Simulation summary

BLYP gives WMo (P21/m, No. 11) a volume per atom of 17 Å3/atom.
MACE-MPA-0 (machine-learned potential) gives MgCd2HgTe4 (Cm, No. 8) (under uniaxial strain of -1.2% in the [001] direction) a volume per atom of 36 Å3/atom.
MACE-MPA-0 (machine-learned potential) predicts that NbCo2Al (P4/mmm, No. 123) has a volume per atom of 13 Å3/atom.
SevenNet-l3i5+D3(BJ) (machine-learned potential) predicts that carbon dioxide (P6222, No. 180) has a volume per atom of 8 Å3/atom. When CO2 (Pa-3) is measured, the volume is 14.82 Å³/atom (150 K, diffraction).
LDA gives MgSnZn2O4 (P3m1, No. 156) a volume per atom of 13 Å3/atom.
PET-MAD-S 1.6 (machine-learned potential) gives Pb5Ge2Si5 (Pmm2) a volume per atom of 29 Å3/atom.
PET-MAD-S 1.6 (machine-learned potential) predicts that LiPb (P4/mmm, No. 123) has a volume per atom of 22 Å3/atom. In the lab, LiPb (R-3m) shows a volume of 22.21 Å³/atom (diffraction).
r²SCAN+D3(BJ) predicts that TiSi2O6 (C2, No. 5) has a volume per atom of 14 Å3/atom.
rev-vdW-DF2 gives Ni2GeSi (Pmc21, No. 26) (+1.2% (001) biaxial strain) a volume per atom of 13 Å3/atom.
GGA-PBE predicts that V3PdZn8 (P4/mmm, No. 123) (remark: not the ground state; doubtful) has a volume per atom of 14 Å3/atom.
LDA predicts that SnSi5C6 (P3m1) has a volume per atom of 11 Å3/atom.
PBE+U gives PtCrO3 (R-3) a volume per atom of 11 Å3/atom.
GGA-PBE gives cadmium monosulfide (P63/mmc, No. 194) (P = 3 GPa) a volume per atom of 20 Å3/atom. In the lab, CdS (F-43m) at ambient pressure shows a volume of 24.81 Å³/atom (diffraction).
GGA-PBEsol predicts that alpha-Ti (P63/mmc) has a volume per atom of 17 Å3/atom. In the lab, it shows a volume of 17.64 Å³/atom (diffraction).
GGA-PBE gives ScInN2 (P4/mmm, No. 123) (P = 3 GPa) a volume per atom of 12 Å3/atom.
PET-OMat-S (machine-learned potential) gives body-centered cubic elemental tin a volume per atom of 28 Å3/atom. In experiments on Sn (I41/amd), the volume is 27.06 Å³/atom (298 K, diffraction).
PET-MAD-S 1.6+D3(BJ) (machine-learned potential) gives nitrate of potash (Pmmn, No. 59) (initialized in the P21/c phase) a volume per atom of 13 Å3/atom. When KNO3 (R3m) is measured, the volume is 15.04 Å³/atom (123 K, diffraction).
PET-OMat-S (machine-learned potential) gives Ti2Pt2GeSi (P-4m2, No. 115) (-0.75% (001) biaxial strain) a volume per atom of 17 Å3/atom.
r²SCAN+D3(BJ) predicts that magnesium germanium nitride (P3m1, No. 156) has a volume per atom of 12 Å3/atom.
GGA-PBEsol gives hafnium(III) nitride (F-43m, No. 216) a volume per atom of 14 Å3/atom. When HfN (Fm-3m) is measured, the volume is 11.53 Å³/atom (diffraction).
PET-OMat-S (machine-learned potential) predicts that WVN2 (C2/c) has a volume per atom of 10 Å3/atom.
LDA gives GeSnO2 (P4mm, No. 99) a volume per atom of 15 Å3/atom.
SCAN predicts that shandite Ni3Pb2S2 (-1.5% (0001) biaxial strain) has a volume per atom of 17 Å3/atom. Experimentally, unstrained Ni3Pb2S2 (R-3m) has a volume of 17.51 Å³/atom (diffraction).
r²SCAN gives PbTiO3 (R3m) a volume per atom of 12 Å3/atom. Experimentally, PbTiO3 (P4mm) has a volume of 12.67 Å³/atom (158 K, diffraction).